Calculated properties

Within r²SCAN, a (100) slab of orthorhombic SnZrO4 [No. 65] is found to have an ionization potential of 7.68 eV. A (11-24) slab of hexagonal AuCaP [No. 194] was studied in r²SCAN, where its ionization potential equals 3.68 eV. A (111) slab of cubic VCsN2 [No. 227] was studied in r²SCAN, where its ionization potential equals 2.46 eV. A (001) slab of triclinic Ca2Zn(PO4)2·2H2O [No. 2] was studied in r2SCAN+rVV10, where its ionization potential equals 6.97 eV. Within r2SCAN+rVV10, a (0001) slab of ilmenite KSbO3 is found to have an ionization potential of 4.17 eV. A (010) slab of orthorhombic Pb4AuCs3 [No. 59] was studied in r²SCAN, where its ionization potential equals 1.48 eV. Within r2SCAN+rVV10, a (102) slab of tetragonal TaAgF6 [No. 132] is found to have an ionization potential of 7.73 eV. Within r²SCAN, a (100) slab of monoclinic GdAsO3 [No. 14] is found to have an ionization potential of 5.77 eV. Within r²SCAN, a (001) slab of orthorhombic AlBa3Sb3 [No. 64] is found to have an ionization potential of 3.30 eV. A (110) slab of zinc-blende ZnS was studied in r2SCAN+rVV10, where its ionization potential equals 6.31 eV. As measured, it has an ionisation energy of 7.5 eV ((110) face, photoemission). A (112) slab of tetragonal In2AsP [No. 115] was studied in r2SCAN+rVV10, where its ionization potential equals 5.24 eV. A (121) slab of perovskite VYO3 [No. 62] was studied in r2SCAN+rVV10, where its ionization potential equals 3.95 eV.